Computed values

Ba2SrAu3Zn6Ga3 (Fmm2) by DFT (PBEsol) → volume per atom 21.1 Å³ per atom
HfNi4 (I4/m) by DFT (r2SCAN) → volume per atom 12.3 Å³ per atom
orthorhombic Cu<sub>2</sub>MgSiS<sub>2</sub>Se<sub>2</sub> (Fmm2, No. 42) by hybrid DFT (HSE06) → volume per atom 20.5 Å³ per atom
tetragonal UNI (P4/nmm, No. 129) by r²SCAN+D3(BJ) → volume per atom 24.1 Å³ per atom; vs experiment: volume = 24.43 Å³/atom (diffraction)